r2SCAN meta-GGA run on alpha-Zr (P63/mmc), +2.4% uniaxial strain along [11-20] finished: atomic volume = 23.7 A^3/atom [experimental value: unstrained Zr (P63/mmc): volume 23.28 Å³/atom (diffraction)]
DFT (PBE) run on zinc-blende ZnTe finished: atomic volume = 29.5 A^3/atom [experimental value: volume 28.08 Å³/atom (diffraction)]
DFT (PBEsol) run on ordered In0.5Al0.5P0.5As0.5 (P3m1), (0001) biaxial strain, ε = -1.2% finished: atomic volume = 23.7 A^3/atom
DFT-LDA run on CsCl-type AgLi (Pm-3m), (110) biaxial strain, ε = +2% finished: atomic volume = 14.4 A^3/atom [experimental value: unstrained AgLi (Pm-3m): volume 15.90 Å³/atom (diffraction)]
LAK run on alpha-germanium, (001) biaxial strain, ε = +0.75% finished: atomic volume = 24.5 A^3/atom [experimental value: unstrained Ge (Fd-3m): volume 22.63 Å³/atom (298 K, diffraction)]
rev-vdW-DF2 run on cristobalite-type BPO4 (I-4) finished: atomic volume = 10.4 A^3/atom [experimental value: volume 10.38 Å³/atom (diffraction)]
DFT (PBE) run on B1 zinc monoxide finished: atomic volume = 10.1 A^3/atom [experimental value: ZnO (P63mc): volume 11.90 Å³/atom (298 K, diffraction)]
PET-OMAD-S (machine-learned potential) run on L21 GaNi2Ta finished: atomic volume = 12.9 A^3/atom [experimental value: volume 13.05 Å³/atom (diffraction)]
GFN1-xTB (tight binding) run on wurtzite carborundum, under 2 GPa pressure finished: atomic volume = 11.2 A^3/atom [experimental value: SiC (P63mc) at ambient pressure: volume 10.34 Å³/atom (diffraction)]
PET-OMat-S (machine-learned potential) run on IrCuAl2 intermetallic (P4/mmm) finished: atomic volume = 13.6 A^3/atom
DFT (PBEsol) run on ZrHf2C2N (I4mm) finished: atomic volume = 12.1 A^3/atom
vdW-DF-cx run on TaN (P-62m) finished: atomic volume = 11.3 A^3/atom [experimental value: volume 11.34 Å³/atom (diffraction)]
optB86b-vdW run on AgAl intermetallic (P2_13) finished: atomic volume = 16.7 A^3/atom [experimental value: AgAl (R-3m): volume 17.18 Å³/atom (diffraction)]
DFT (PBEsol) run on ordered AlAs0.5Sb0.5 (P-4m2), (001) biaxial strain, ε = -1% finished: atomic volume = 25.6 A^3/atom
r2SCAN meta-GGA run on ordered Li2Se0.5S0.5 (P4/mmm) finished: atomic volume = 16.8 A^3/atom
PET-OMat-S (machine-learned potential) run on Hf3VN4 (Pm-3m) (remark: not the ground state) finished: atomic volume = 11.2 A^3/atom
PET-OMAD-S (machine-learned potential) run on rhombohedral elemental antimony finished: atomic volume = 29.8 A^3/atom [experimental value: volume 30.20 Å³/atom (diffraction)]
r2SCAN+D4 run on antifluorite dirubidium telluride finished: atomic volume = 51.7 A^3/atom
PET-MAD-S 1.6 (machine-learned potential) run on ordered Ga0.5Al0.5N (R-3m), +0.8% uniaxial strain parallel to [0001] finished: atomic volume = 8.8 A^3/atom
DFT (PBEsol) run on gamma-titanium monoaluminide (P4/mmm), under 10 GPa pressure finished: atomic volume = 14.7 A^3/atom
DFT-LDA run on L12 TiPd3 (Pm-3m), +1.6% uniaxial strain along [001] finished: atomic volume = 14.2 A^3/atom [experimental value: unstrained TiPd3 (Pm-3m): volume 13.94 Å³/atom (diffraction)]
DFT-LDA run on MgZnO2 (R3m) finished: atomic volume = 11.4 A^3/atom
DFT (PBE) run on Ga (elemental gallium) (Cmce), -0.5% uniaxial strain parallel to [100] finished: atomic volume = 20.6 A^3/atom [experimental value: unstrained Ga (Cmce): volume 19.59 Å³/atom (diffraction)]
vdW-DF-C09 run on Al2NP (R3m), (0001) biaxial strain, ε = -1.6% finished: atomic volume = 14.9 A^3/atom
PET-MAD-S 1.6 (machine-learned potential) run on zinc-blende ZnSe (F-43m), (110) biaxial strain, ε = +2% finished: atomic volume = 23.4 A^3/atom [experimental value: unstrained ZnSe (F-43m): volume 22.76 Å³/atom (diffraction)]
DFT (PBEsol) run on rock-salt lanthanum monobismuthide finished: atomic volume = 35.2 A^3/atom
r2SCAN meta-GGA run on bcc elemental lithium, under 2 GPa pressure finished: atomic volume = 18.5 A^3/atom [experimental value: Li (Im-3m) at ambient pressure: volume 21.05 Å³/atom (20 K, diffraction)]
PBE+rVV10L run on 2H-SnS2 (P-3m1), -3% biaxial strain in the (0001) plane finished: atomic volume = 22.8 A^3/atom
rev-vdW-DF2 run on Mg3LuSc2 intermetallic (P-3m1) (remark: doubtful: the cell isn't fully relaxed) finished: atomic volume = 23.9 A^3/atom
PET-OMAD-S (machine-learned potential) run on antifluorite Na2S (Fm-3m), -1% biaxial strain in the (001) plane finished: atomic volume = 22.7 A^3/atom [experimental value: unstrained Na2S (Fm-3m): volume 23.39 Å³/atom (diffraction)]
PW91 run on Mg3ZnO4 (P4/mmm), -2.4% biaxial strain in the (001) plane finished: atomic volume = 9.6 A^3/atom
DFT-LDA run on Heusler ZrNi2In (Fm-3m) finished: atomic volume = 14.7 A^3/atom